In the lab, undoped SnB2O3F2 (P31m) shows a band gap of 5.1 eV (powder, UV-vis reflectance). Calculations on Ge substituting for Sn in SnB2O3F2 [P31m] (1 in 8) with r²SCAN+rVV10 yield a calculated largest spacing between adjacent energy levels near the Fermi level of 5.007 eV and a calculated gap between the highest occupied and lowest unoccupied levels of 5.007 eV.

With PBEsol+D3(BJ), we obtain for the (100) face of tetragonal Ga3NP2 [I-4m2] (thickness t = 3.6 Å) a γ_surf of 0.95 J/m².

Calculations on an Al_{Ni}^× center in tetragonal Ni2ZnAl2 [P4/mbm] (30-atom simulation cell) with DFT-LDA yield an average DOS within approximately ±0.4 eV of the Fermi level of 0.260 states/eV per atom.

Calculations on a V_{Ga}^× center in orthorhombic PdCuGaO4 [Imma] (28-atom simulation cell) with PBEsol+DMFT yield a max. long-lived d moment (PM state) of 0.938 μ_B and a largest equal-time local magnetic moment of any d shell of 1.123 μ_B.

Calculations on the (010) face of monoclinic Mg2CdTe3 [Cc] (thickness t = 13.7 Å) with r²SCAN+D3(BJ)-ATM yield a calculated band gap of 2.60 eV.

With r²SCAN, we obtain for orthorhombic HfZr3 [Pmm2] an average DOS within approximately ±0.4 eV of the Fermi level of 0.970 states/eV per atom.

Calculations on the (11-20) face of rhombohedral GaAl3BAs5 [R3m] (thickness t = 5.8 Å) with HSEsol yield an electron affinity χ of 4.69 eV.

Calculations on the (110) face of CsCl-type YbIr (thickness t = 11.6 Å) with r²SCAN (remark: doubtful) yield an average DOS within approximately ±0.2 eV of the Fermi level of 3.819 states/eV per atom.

Calculations on rhombohedral Hf2MnFe3 [R-3m] with GGA-PBEsol yield an average DOS within approximately ±0.4 eV of the Fermi level of 1.011 states/eV per atom, a spin polarisation of the electronic states near the Fermi level of 6.55 % and a maximum spin magnetic moment on a single atom of 1.587 μ_B.

Calculations on monoclinic BaScAuTe3 [P21/m] with GGA-PBEsol (remark: without LO-TO splitting) yield a maximum zone-center phonon frequency (no LO-TO splitting) of 231 cm⁻¹.

Calculations on the (11-20) face of rhombohedral FrKCl2 [R-3m] (thickness t = 7.0 Å) with HSE12s+SOC yield a calculated minimum vertical band gap of 4.880 eV.

With HSE, we obtain for the (100) face of orthorhombic BaLaSi2 [Cmcm] (thickness t = 9.1 Å) (remark: doubtful: it includes the strain energy of another functional's geometry) a γ_surf of 0.93 J/m².

Calculations on the (110) face of tetragonal Mg2Rh [I4/mmm] (thickness t = 11.2 Å) with WC (remark: doubtful: it includes the strain energy of another functional's geometry) yield a γ_surf of 1.45 J/m².

Experiment gives Cu2HgSnSe4 (I-42m) a band gap of 0.17 eV (tetragonal). Calculations on stannite Cu2HgSnSe4 [I-42m] with HSE yield a calculated band gap of 0.32 eV.

With r²SCAN+rVV10, we obtain for a Br_{Te} center (7-fold site) in orthorhombic Sc7Si2Te2 [Imm2] (1-in-6 replacement) a substitution energy E_sub of 0.28 eV.

With r²SCAN+D3(BJ), we obtain for monoclinic Hf2ZrTaS8 [P2/m] an average DOS within approximately ±0.4 eV of the Fermi level of 0.271 states/eV per atom.

Calculations on orthorhombic Sc8Sn3GeN2 [Amm2] with PET-MAD-S 1.6 (machine-learned potential) yield a volume of 19.9 Å3/atom.

Calculations on monoclinic HgGa4Sb4Te [Cm] with ωB97X yield a calculated band gap of 4.41 eV.

With r²SCAN, we obtain for TiNbGaC [P-3m1] an a of 3.101 Å and a unit-cell parameter c of 13.51 Å.

Calculations on the (100) face of tetragonal Tl2PtCl5Br [I4mm] (thickness t = 13.8 Å) with BEEF-vdW yield an electron affinity χ of 5.48 eV.

Calculations on monoclinic TaSiC2 [Cm] with rev-vdW-DF2 (remark: doubtful: it includes the strain energy of another functional's geometry) yield a formation energy from the elements of 0.00 eV atom⁻¹.

Calculations on the (110) face of orthorhombic AlVO4 [Cmcm] (thickness t = 9.1 Å) with GGA-PBEsol yield an electron affinity χ of 6.55 eV.

With r²SCAN, we obtain for the (010) surface of BiIn2GaS6 [P21/m] (5.7 Å film) an electron affinity χ of 4.36 eV.

Calculations on a Vac_{V}^× center in hexagonal V2ZnN [P63/mmc] (32-atom simulation cell) with r²SCAN yield a mean outward relaxation of the nearest neighbours around the defect of -0.015 Å and a largest displacement of a host atom of 0.060 Å.